Computed values

[GGA-PBEsol] Ca2Pt5AuAl4 (Cmmm): volume = 17.7 Å^3/atom
[vdW-DF3-opt1] Al₃MgCa₂ (No. 166): volume = 22.2 Å^3/atom
[r²SCAN+D3(BJ)-ATM] In₂B₂AsSb₃ (No. 25): volume = 24.2 Å^3/atom
[r²SCAN] Sc4CO (P2/m): volume = 16.6 Å^3/atom
[optB88-vdW] AlGaIn₂P₄ (No. 156), under 8 GPa pressure: volume = 21.6 Å^3/atom
[HSE] Hf₂Ge (No. 140), uniaxially strained by +1.5% along [100]: volume = 19.5 Å^3/atom
[LDA] MgSiO₃ post-perovskite (No. 63): volume = 8.0 Å^3/atom; vs lab value: MgSiO3 (Pbca): volume 10.40 Å³/atom (diffraction)
[r²SCAN] Ag₃NO₃Se (No. 161): volume = 14.9 Å^3/atom
[MACE-MPA-0 (machine-learned potential)] Sc₂Sr₃O₅S (No. 123): volume = 16.5 Å^3/atom
[r²SCAN] Mg3CdO4 (Pmmm): volume = 10.4 Å^3/atom
[r²SCAN] Sc2C (I41/amd): volume = 17.4 Å^3/atom
[SOGGA] Al₃Ru₃W₂ (No. 187): volume = 14.2 Å^3/atom
[r²SCAN] Hg₃Se₂Te (No. 44): volume = 31.5 Å^3/atom
[HSE] Al₂InScN₄ (No. 8): volume = 10.2 Å^3/atom
[HSEsol] Heusler Co₂FeGe: volume = 11.3 Å^3/atom
[PET-MAD-S 1.6 (machine-learned potential)] In5P4Sb (I-4): volume = 27.3 Å^3/atom
[r²SCAN] RhZrHf₄ (No. 123): volume = 20.7 Å^3/atom
[GGA-PBEsol] NaK₂RbBr₄ (No. 10), -1.5% biaxial strain parallel to (001): volume = 33.8 Å^3/atom
[r²SCAN] AuLaSrSTe₂ (No. 63), -0.8% biaxial strain parallel to (001): volume = 29.1 Å^3/atom
[r²SCAN] ZnSnBi2 (I-42d): volume = 34.7 Å^3/atom
[r²SCAN+rVV10] MgCd3Zn2O6 (P3m1): volume = 13.8 Å^3/atom
[rev-vdW-DF2] Sn₂Rh (No. 225), -2% biaxial strain parallel to (001): volume = 22.2 Å^3/atom; vs lab value: unstrained Sn2Rh (I4/mcm): volume 19.37 Å³/atom (diffraction)
[LDA] AgPO₃ (No. 12): volume = 10.5 Å^3/atom; vs lab value: AgPO3 (P21/c): volume 13.11 Å³/atom (diffraction)
[r²SCAN] Sb₂O₂S (No. 15): volume = 19.9 Å^3/atom
[WC] Cd₂Hg₂S₃Se (No. 156): volume = 26.0 Å^3/atom
[N12] TiZrB₄ (No. 191), superlattice, 2/2 stacking: volume = 9.2 Å^3/atom
[HSE] B11 AuTi: volume = 16.7 Å^3/atom; vs lab value: AuTi (Pm-3m): volume 17.23 Å³/atom (diffraction)
[r²SCAN] Sn₃Ba₄GeO₁₂ (No. 1): volume = 18.2 Å^3/atom
[GGA-PBEsol] GaBP₂ (No. 156), +1.6% biaxial strain parallel to (101̄0): volume = 15.9 Å^3/atom
[GGA-PBEsol] GaIn₅As₃Sb₃ (No. 156): volume = 30.4 Å^3/atom
[r²SCAN] Ba3SrZn4In4 (Pm): volume = 28.8 Å^3/atom
[GGA-PBEsol] BeMg2ZnSeTe3 (Amm2): volume = 27.3 Å^3/atom